Compound & Symmetry & Functional & Cell volume per atom [A^3/atom] & experimental value \\
\hline
Ba4Nb2O9 & P63/m & DFT-HSE06 & 17.6 & - \\
ZnBeTe$_2$ (zinc beryllium telluride) & P$\bar{4}$m2 & r2SCAN+rVV10 & 25.2 & - \\
NiSeO$_4$ (nickel(II) selenate) & Cmcm & r2SCAN+U & 11.7 & volume 11.58 Å³/atom (diffraction) \\
BaGe$_6$N$_8$ & Imm2 & DFT-r2SCAN & 13.8 & - \\
PbZrO$_4$ (lead zirconium oxide) & I4$_1$/a & PBE0 & 12.0 & - \\
ZrPd2P2 & P-3m1 & DFT-r2SCAN & 16.6 & - \\
MoSn2 & I4/mmm & DFT-r2SCAN & 19.4 & - \\
NpTi$_2$O$_6$ (neptunium titanium oxide) & C2/m & r2SCAN+U & 12.4 & - \\
SrSb$_3$ (strontium antimonide) & C2/m & DFT-r2SCAN & 33.0 & - \\
SrCe2N3 & P63/mmc & DFT-r2SCAN & 17.0 & - \\
kesterite Ag2ZnGeS4 & - & HSE06+D3 & 20.8 & - \\
GaMo$_4$S$_8$ (gallium molybdenum sulfide) & F$\bar{4}$3m & DFT-r2SCAN & 18.0 & volume 17.77 Å³/atom (diffraction) \\
TiFeSb (titanium iron antimonide) & F$\bar{4}$3m & r2SCAN+rVV10 & 17.8 & - \\
Ta$_5$As$_4$ (tantalum arsenide) & I4/m & DFT-r2SCAN & 18.5 & volume 18.29 Å³/atom (diffraction) \\
Mg$_2$HgZn$_2$Se$_5$ (magnesium mercury zinc selenide) & Cmc2$_1$ & r2SCAN+rVV10 & 25.1 & - \\
Sc-Mg compound ScMg$_8$ & Cmcm & DFT-r2SCAN & 22.6 & - \\
LuCuAsO & P4/nmm & r2SCAN+rVV10 & 15.5 & - \\
Sr$_2$PdO$_3$ (strontium palladium oxide) & Immm & DFT-r2SCAN & 15.1 & volume 15.05 Å³/atom (diffraction) \\
Cu$_2$MoO$_5$ (copper molybdenum oxide) & C2/m & DFT-r2SCAN & 13.3 & - \\
Sc$_4$As$_3$Te & Cmmm & r2SCAN+rVV10 & 21.4 & - \\
Mg$_2$HgZnSe$_4$ (magnesium mercury zinc selenide) & I$\bar{4}$2m & DFT-r2SCAN & 26.1 & - \\
Ge$_3$SbTe$_6$ & P2$_1$/m & r2SCAN+rVV10 & 29.7 & - \\
TiNb3N4 & Pm-3m & DFT-r2SCAN & 10.5 & - \\
Fe-Co compound FeCo$_8$ & I4/mmm & DFT-r2SCAN & 10.9 & - \\
Sr-Au-Sn compound Sr$_3$Au$_8$Sn$_3$ & Pnnm & DFT-r2SCAN & 23.3 & volume 22.72 Å³/atom (273 K, diffraction) \\
tetragonal barium dioxide & - & DFT-r2SCAN & 16.6 & volume 16.52 Å³/atom (diffraction) \\
Gd3Y5O12 & P1 & DFT-r2SCAN & 15.2 & - \\
OsAs$_{12}$O$_{20}$ & I23 & DFT-r2SCAN & 12.8 & - \\
LiMgVO$_4$ (lithium magnesium vanadium oxide) & Cmcm & r2SCAN+rVV10 & 10.6 & volume 10.80 Å³/atom (293 K, diffraction) \\
IrSbS & Pca2$_1$ & rev-vdW-DF2 & 18.8 & volume 18.23 Å³/atom (diffraction) \\
Y-Ni-In compound YNi$_4$In$_6$ & P$\bar{6}$m2 & DFT-r2SCAN & 18.3 & - \\
Mn$_6$Ga$_2$C (manganese gallium carbide) & Fm$\bar{3}$m & DFT-r2SCAN & 13.1 & - \\